[rev-vdW-DF2] AlGe2S5Sb (P3m1): formation energy = -0.54 eV per atom
[r²SCAN] As3Nb2P5W2 (Cm): lattice parameter along the a axis = 8.873 Å, unit-cell parameter b = 3.279 Å, c-axis lattice parameter = 13.46 Å, D_calc = 7.960 g/cm^3, nearest-neighbor distance averaged over all atoms = 2.478 Å, angle β between the conventional lattice vectors a and c = 96.20 degrees
[PET-MAD-S 1.6 (machine-learned potential)] N4Si2Ti (R3m): average volume per atom = 9.2 Å³/atom
[GFN1-xTB (tight binding)] B4As3Sb (Cm), -2% biaxial strain in the (001) plane: average volume per atom = 13.4 Å³/atom
[GGA-PBEsol] ordered Ga0.25Al0.75As (Cm), Cm chemical order, 42% hetero-pairs: calculated bandgap energy = 1.31 eV [measured: Ga0.25Al0.75As (alloy, F-43m): band gap = 2.0 eV (300 K, indirect, Schottky barrier photoresponse)]
[GGA-PBEsol] B1 rubidium bromide, under biaxial strain of +1% in the (001) plane: εs = 5.5 [measured: unstrained RbBr (NaCl structure, Fm-3m): static permittivity = 4.85 (309 K, at 1 MHz)]
[PBEsol+U] CdCu2O4Sn (C2/m), (001) biaxial strain, ε∥ = +2%, ε⊥ = 0: calculated bandgap energy = 0.29 eV
[PBE+D3(BJ)] indium monosulfide (P6_3/mmc): elastic stiffness c33 = 38.91 GPa, elastic stiffness c44 = 9.97 GPa, νH = 0.276
[GGA-PBEsol] MnPtAs (F-43m), spins alternating (001) planes: DOS within ~0.4 eV of EF = 0.485 states/eV per atom, maximum local spin moment = 3.797 Bohr magnetons, energy relative to the FM-initialized state = 135.8 meV per Mn atom
[GGA-PBEsol] NbScSi4 (I4/mmm): D_calc = 4.042 g/cm^3, nearest-neighbor distance averaged over all atoms = 2.589 Å, lattice parameter along the a axis = 5.090 Å, c-axis lattice parameter = 7.934 Å, average of the 9 shortest interatomic distances from the Si site = 2.721 Å
[HSE06] yttrium scandate (P3m1): calculated minimum vertical band gap = 5.591 eV
[GGA-PBEsol] GaInPSb (R3m), uniaxial strain ∥ [0001]: +0.8%: lowest zone-center optical phonon frequency (negative if imaginary) = 47.98 cm-1
[RPBE] FeCo2Ni (P4/mmm): DOS within ~0.2 eV of EF = 1.197 states/eV per atom, mean carrier speed at the Fermi energy = 2.612 10⁵ m/s, spin polarization around the Fermi energy = -75.17 %, maximum local spin moment = 2.672 Bohr magnetons
[B3LYP] AlAsBiIn (R3m), with the lattice vectors of InAlAsSb: calculated bandgap energy = 0.36 eV
[MACE-MPA-0 (machine-learned potential)] lanthanum gadolinium oxide (P3m1): elastic stiffness c11 = 194.2 GPa, elastic stiffness c12 = 127.8 GPa, elastic stiffness c13 = 78.96 GPa, elastic stiffness c33 = 145.5 GPa, elastic stiffness c44 = 52.38 GPa
[GGA-PBEsol] Fe2MnPd4Pt5 (Pmm2): net magnetic moment μ = 1.09 Bohr magnetons per atom
[PET-OMat-S (machine-learned potential)] nickel oxide (R-3m), uniaxial strain ∥ [11-20]: -1%: strain energy Es = 0.677 meV atom⁻¹, σ_uniaxial (tensile > 0) = -2.265 GPa
[SCAN] La2YTaO7 (Cmmm), at 2.5 GPa: calculated bandgap energy = 3.67 eV
[vdW-DF-C09] Cu2GaAlO4 (P-3m1): calculated bandgap energy = 1.24 eV [measured: CuAl0.5Ga0.5O2 (alloy, R-3m): band gap = 2.84 eV (optical absorption)]
[GGA-PBEsol] Bi2As2SeS3Te2, sheet, on the lattice of Bi2Sb2SeS3Te2 (remark: doubtful): ionization energy = 5.76 eV
[LAK] Mg4O8SnZr (P2/m), under biaxial strain of +3% in the (001) plane (remark: doubtful): hole eff. mass (directional harmonic avg.) = 1.575 m_e
[MACE-MPA-0 (machine-learned potential)] AgCo (R-3m), at 6 gigapascals: average volume per atom = 14.1 Å³/atom
[mBJ] Cu2ZnSnSe4 (I-42m), -3% uniaxial strain along [001]: calculated bandgap energy = 0.19 eV [measured: unstrained Cu2ZnSnSe4 (I-4): band gap = 0.98 eV (powder, diffuse reflectance)]
[r2SCAN+D4] GaS, sheet, +1.2% biaxial strain in its plane: electron affinity = 3.63 eV